When LiOH in P42, tetragonal is calculated with DFT (r2SCAN), the ν of the most intense IR absorption is 461 cm^-1, the integrated intensity of the strongest infrared band is 374 km/mol per formula unit, the total IR intensity per unit volume is 45.30 km/mol per Å³, the fraction of the total IR intensity in the strongest line is 34 % and the maximum phonon frequency ω_max at the Gamma point (no NAC) is 3729 cm^-1. When LiOH (P4/nmm) is measured, the highest zone-centre phonon is 3678 cm⁻¹ (powder, infrared absorption).